DFT results

- YHf2N3 (P-3m1): vdW-DF2 near-Fermi-level density of states (DOS, window half-width ≈ 0.2 eV) 0.276 states/eV per atom
- W2B3 (Imm2): DFT-PBEsol (remark: without LO-TO splitting) ω_max(Γ) 826 cm^-1
- Ge2LaNbO6 (R3): DFT-PBEsol (remark: doubtful: it includes the strain energy of another functional's geometry) formation energy per atom -2.21 eV atom⁻¹
- Zr2WN (P63/mmc): DFT-HSE06 near-Fermi-level density of states (DOS, window half-width ≈ 0.2 eV) 0.543 states/eV per atom
- ScGaWO6 (P-31c): DFT-PBEsol (remark: without LO-TO splitting) ω_max(Γ) 802 cm^-1
- indium monosulfide (InS) (Pnnm), -1% biaxial strain parallel to (100): PET-OMat-S (machine-learned potential) V/N 26.9 A^3/atom [experimental value: unstrained InS (Pnnm): volume = 23.29 Å³/atom (diffraction)]
- InAl2P2As (P3m1), +1.5% biaxial strain parallel to (10-10): PET-MAD-S 1.6 (machine-learned potential) elastic strain energy 4.471 meV/atom, mean in-plane stress σ_∥ (positive = tensile) 2.038 GPa
- Cs2Ca2SbAs (P4mm): DFT-PBEsol total (electronic + ionic) dielectric constant 12.1
- LaYTl2Te2S2 (P2/m): DFT-r2SCAN (remark: doubtful: the cell and its end members may not have kept one structure) mixing enthalpy with respect to P2/m LaYTl2S4 and P2/m LaYTl2Te4 79.39 meV/atom
- MgCd2Zn3Se6 (Pmm2): DFT-PBEsol (remark: doubtful) direction-averaged optical dielectric constant 7.069, Tr(κ_L)/3 at 300 K 5.300 W/m·K, orientation-averaged phonon thermal conductivity at 300 K for isotopically pure material 5.435 W/m·K, long-wavelength index of refraction (isotropic average) 2.659
- B19 TiNi (Pmma): EAM (force field) (remark: doubtful: it relaxed to a cell whose proportions differ from the given one's by over 8%) lowest optical phonon frequency at Γ (imaginary shown as negative) 59.75 cm^-1
- MgRh2In (Fm-3m): DFT-HSE06 V/N 15.5 A^3/atom
- BaMg2Ag3 (P6/mmm): DFT-r2SCAN V/N 24.0 A^3/atom
- Ta2VC3 (P4/mmm): OFR2 near-Fermi-level density of states (DOS, window half-width ≈ 0.4 eV) 0.442 states/eV per atom
- Ti3ZnAl3Si2 (P-62m), lattice fixed to that of Sc3ZnAl3Si2: DFT-PBEsol theoretical electronic band gap 0.00 eV
- Hf3MoSi2 (P2/m): DFT-r2SCAN (remark: doubtful: the average over energy may be far from the value at the Fermi level itself, and can even change the other way) near-Fermi-level density of states (DOS, window half-width ≈ 0.4 eV) 0.550 states/eV per atom
- CuAgGa2Br8 (C2): DFT-r2SCAN formation energy per atom -0.92 eV atom⁻¹
- barium germanate (BaGeO3) (R-3), +1% biaxial strain parallel to (11-20): DFT-r2SCAN (remark: without LO-TO splitting) ω_max(Γ) 690 cm^-1
- Ti3RhAl3Sn2 (P-62m), lattice fixed to that of Sc3RhAl3Sn2: DFT-r2SCAN near-Fermi-level density of states (DOS, window half-width ≈ 0.2 eV) 0.596 states/eV per atom, spin polarization near E_F 46.57 %, largest local spin magnetic moment μ_spin 0.855 μB
- AlGaAs2O8 (I-4m2): DFT-r2SCAN (remark: doubtful: two programs disagree under PBEsol) birefringence Δn (n_e − n_o) 0.154
- HfTi2SnC4 (P3m1): DFT-HSE06 theoretical lowest direct bandgap 1.534 eV
- Ti5Nb (P-62m): DFT-r2SCAN calculated density 5.252 g cm⁻³, nearest-neighbor distance averaged over all atoms 2.899 Å, a 5.075 Å, cell parameter along the c axis 4.710 Å, average distance from the Nb site to its 12 nearest neighbors 2.915 Å
- L10 iron platinum, pressure: 12 GPa: DFT-PBEsol near-Fermi-level density of states (DOS, window half-width ≈ 0.2 eV) 0.638 states/eV per atom, Fermi-surface average of v_F 5.131 10⁵ m/s, spin polarization near E_F -23.07 %, largest local spin magnetic moment μ_spin 2.814 μB [experimental value: FePt (P4/mmm): ordered moment = 2.8 μB (for Fe, by neutron diffraction, on a bulk sample)]
- CaRu2GeAs (I4mm): vdW-DF3-opt1 V/N 17.8 A^3/atom